Simulation summary

formula  symmetry  system  theory  V/N [Å³ per atom]  experimental value
Ga₂Se₂S  Cm  -  PET-OMAD-S+D3(BJ) (machine-learned potential)  20.8  -
ordered Ba₂Mg₀.₅Zn₀.₅  P4/mmm  -  SCAN+rVV10  45.7  -
Ba₅P₄  Cmce  +3% (001) biaxial strain  CHGNet 0.3.0+D3(BJ) (machine-learned potential)  32.6  unstrained Ba5P4 (Pnma): volume 32.10 Å³/atom (diffraction)
SnHgCu₂Te₄  I-42m  -  DFT-LDA  28.8  -